First-principles data

As measured, SrHfO3 (cubic perovskite, Pm-3m) at ambient pressure has a band gap of 6.1 eV. strontium hafnate (SrHfO3) in R3m (at 5 GPa) was studied in GW (G0W0 from PBE), where its calculated band gap equals 5.54 eV.

Within r2SCAN, In6P5As in C222 ((001)-plane biaxial strain: -1.6%) is found to have a calculated band gap of 0.88 eV.

In the lab, Sn (α) shows a band gap of 0.0 eV (0 K, direct). tin (Sn) in P43212 was studied in PBE+D3, where its calculated band gap equals 0.00 eV.

Experimentally, PbSnO3 (Fd-3m) has a band gap of 2.8 eV (powder, UV-vis diffuse reflectance). lead metastannate (PbSnO3) in Amm2 was studied in GW (G0W0 from PBEsol), where its calculated band gap equals 2.05 eV.

Mg3Li2Au in P-3m1 (-1.5% biaxial strain in the (10-10) plane) was studied in PBEsol, where its calculated band gap equals 0.00 eV.

Within PBEsol, TaSc3O7 in Cmmm (at the lattice parameters of Y3TaO7) is found to have a calculated band gap of 2.68 eV.

AuB3P3 in Pm was studied in rSCAN, where its calculated band gap equals 0.00 eV.

Within BLYP+D3, AlGa2NAs2 in Imm2 is found to have a calculated band gap of 0.00 eV.

Within HSE06@PBE, InKS2 in R-3m ((0001) plane strained biaxially by +1.5%, remaining dimensions unchanged) is found to have a calculated band gap of 2.77 eV.

Within r2SCAN, L10 PdZn is found to have a calculated band gap of 0.00 eV.

Within PBE+D3, CdZn5S6 in P3m1 is found to have a calculated band gap of 1.66 eV.

Within PBE, Sn3TiO8 in I-42m is found to have a calculated band gap of 1.71 eV.

Ni2Ti2GeSi in P21/m ((010) plane strained biaxially by +1%, remaining dimensions unchanged) was studied in LDA, where its calculated band gap equals 0.00 eV.

Zn2CdMgO4 in Pmm2 ((100)-plane biaxial strain: -2%) was studied in r2SCAN, where its calculated band gap equals 1.33 eV.

rubidium hexafluorobromate(V) (RbBrF6) in R-3 was studied in PBEsol, where its calculated band gap equals 3.99 eV.

GeSi5C6 in P31m (+0.5% biaxial strain in the (10-10) plane) was studied in GW (G0W0 from PBE), where its calculated band gap equals 3.13 eV.